Calculated properties

compound	symmetry	case	experiment	theory	average volume per atom [Å³ per atom]
HgNa2SSe3Sn	No. 8	-	-	optB88-vdW	28.0
Cs2SnBrCl3I2	Amm2	-	-	GGA-PBEsol	36.6
GeHfNbTi	No. 99	-	-	GGA-PBEsol	17.2
Al2As2InN	No. 156	-	-	r²SCAN	20.0
wurtzite BrLi	-	external pressure of 1.5 GPa	BrLi (Fm-3m) at ambient pressure: volume = 20.81 Å³/atom (diffraction)	r²SCAN	23.8
CuPdTi	No. 191	-	-	PET-OMAD-S (machine-learned potential)	14.1
Au4GePd4	No. 139	-	-	r²SCAN	16.2
C2SbSnZr4	No. 187	external pressure of 9 GPa	-	r²SCAN	17.1